How well do first-principles methods describe rodolicoite (FePO4)?

### Curie-Weiss temperature
| source | value | notes |
|---|---|---|
| r²SCAN+U | -80 K | calculated |
| expt. | -60 K | trigonal |

### Volume
| source | value | notes |
|---|---|---|
| r²SCAN+U | 13.84 Å³/atom | calculated |
| r2SCAN | 13.85 Å³/atom | calculated |
| expt. | 13.94 Å³/atom | diffraction |
| expt. | 13.73 Å³/atom | diffraction |
| expt. | 13.62 Å³/atom | 173 K, diffraction |
| expt. | 13.66 Å³/atom | 293 K, diffraction |

### Bulk modulus
| source | value | notes |
|---|---|---|
| r²SCAN+U | 26 GPa | calculated |
| r2SCAN | 25 GPa | calculated |
| expt. | 24.2 GPa | high-pressure neutron powder diffraction |

### Formation energy
| source | value | notes |
|---|---|---|
| r2SCAN | -2.103 eV/atom | calculated |
| r²SCAN+U | -2.181 eV/atom | calculated |
| expt. | -1267 kJ/mol, or -2.189 eV/atom | formation enthalpy, α, 298 K |

### Density
| source | value | notes |
|---|---|---|
| r2SCAN | 3.01 g/cm³ | calculated |
| r²SCAN+U | 3.02 g/cm³ | calculated |
| expt. | 3.02 g/cm³ | α, trigonal |